r²SCAN+rVV10 predicts that monoclinic AgSbTe [#12] has an elastic constant (C46) of -9.8 GPa.
r²SCAN shifted to the HSE06 gap gives Rb5RuO4F2 [Amm2] a refractive index at long wavelengths of 1.66, an electronic permittivity of 2.75, a refractive index at 589 nm of 1.71, a birefringence at long wavelengths of 0.009, a birefringence at 589 nm of 0.012 and an onset of direct absorption at 1 per μm of 2.71 eV.
r2SCAN gives hexagonal YPt$_5$ [#191] a states at the Fermi level of 0.66 per eV per atom.
r2SCAN predicts that monoclinic Ce$_3$Pu$_2$TaN$_6$ [#12] has a sizes of spin moments (with spin-orbit coupling, Ce) of 0.06 μB, a sizes of spin moments (with spin-orbit coupling, Pu) of 3.88 μB and a net spin moment (with spin-orbit coupling) of 0.12 μB per formula unit.
r²SCAN+U gives trigonal NaBaCrF$_6$ [#149] an electron density of states mass of 9.6 m_e, an effective density of conduction states at 300 K of 7.4e+20 per cm³, a distance to the next conduction band of its spin of 0.01 eV, a distance to the conduction bottom of the other spin of 0.89 eV, a hole mass of 40 m_e and a hole density of states mass of 23 m_e.
HSE06 gives rhombohedral YAuS$_2$ [#166] a calculated band gap of 2.75 eV.
HSE06 gives monoclinic Tl$_4$Si$_5$O$_{12}$ [#15] a calculated least direct gap of 4.16 eV, a calculated band gap with spin-orbit coupling of 4.01 eV and a calculated least direct gap with spin-orbit coupling of 4.03 eV.
r²SCAN+rVV10 gives trigonal CsRbCeBr$_6$ [#163] an energy of formation of -1.88 eV/atom.
r²SCAN+rVV10 gives rhombohedral GeAs$_2$Se$_4$ [#166] a shear modulus of 29.2 GPa, a Young's modulus of 71.8 GPa, a Poisson ratio of 0.23, a density of 5.63 g/cm³, a hydrostatic bulk modulus of 39.4 GPa and a universal anisotropy index of 1.3.
r2SCAN predicts that tetragonal HfPt$_5$Zn$_2$ [#139] has a states at the Fermi level per eV per atom of its element (Hf 5d) of 0.30, a states at the Fermi level per eV per atom of its element (Pt 5d) of 0.30 and a states at the Fermi level per eV per atom of its element (Zn 3d) of 0.010.
r2SCAN gives orthorhombic CoRh$_2$Te$_2$ [#72] a states at Fermi level with spin-orbit coupling of 0.61 per eV per atom.
r²SCAN+rVV10 predicts that CsCl-type USb has an energy of formation of -0.54 eV/atom. Experimentally, USb (Fm-3m) has a formation enthalpy of -138.1 kJ/mol (298.15 K, National Bureau of Standards selected thermochemical value).